Compound	Space group	Case	Functional	Result	lab value
TaSi2	-	(001) film, about 8 Å thick, with Ge for the outermost Si	DFT (PBEsol)	DOS near EF (about ±0.2 eV) 0.555 states/eV per atom	-
ordered Hf₀.₅Ti₀.₅Te₂	-	neutral Te vacancy (next to 2 Hf and 1 Ti) in a sheet, 36-atom supercell, referenced to the pure elements	SevenNet-0 (machine-learned potential)	energy of formation 1.58 eV	-
(101̄0)-oriented intermetallic CoCu surface	P6₃/mmc, no. 194	6.4 Å thick film	DFT (PBEsol)	magnetization M 0.83 μ_B/atom	-
corundum-type diindium trisulfide	-	-	SevenNet-l3i5 (machine-learned potential)	atomic volume 22.9 Å³/atom	volume = 21.83 Å³/atom (diffraction)
manganese iron boride (MnFeB₂)	Pmc2₁, no. 26	(010) surface, 8.1 Å thick film	DFT (PBEsol)	DOS near EF (about ±0.2 eV) 0.638 states/eV per atom; spin polarization around the Fermi energy -11.08 %; maximum local spin moment 1.986 μ_B	-
ordered NiSi₀.₇₅Ge₀.₂₅	Pm, no. 6	-	MACE-MPA-0 (machine-learned potential)	Hill-averaged shear modulus GH 70.30 GPa; VRH Young's modulus 183.5 GPa; Poisson's ratio νH in the Hill approximation 0.305	-
(112̄0)-oriented Ga₂NP surface	P3m1, no. 156	7.0 Å thick film	PET-OMAD-S (machine-learned potential)	E_surf 0.46 J/m2	-
ordered Hf₀.₅Ti₀.₅N	P4/mmm, no. 123	-	rev-vdW-DF2	DOS near EF (about ±0.2 eV) 0.416 states/eV per atom; Fermi velocity averaged over the Fermi surface 7.230 10⁵ m/s	-
stishovite (silicon(IV) oxide)	-	(001) surface, 4.0 Å thick film	DFT-LDA	E_surf 3.73 J/m2	SiO2 (amorphous): mean surface energy = 0.27 J/m² (surface enthalpy)
(110)-oriented rock-salt tantalum(IV) carbide surface	-	14.3 Å thick film	SCAN	DOS near EF (about ±0.2 eV) 0.344 states/eV per atom	-
indium aluminum oxide (InAlO₃)	C2/m, no. 12	-	DFT (PBEsol)	atomic volume 11.9 Å³/atom	-
intermetallic LuPtSn	P6̄2m, no. 189	-	LAK	DOS near EF (about ±0.4 eV) 0.294 states/eV per atom	-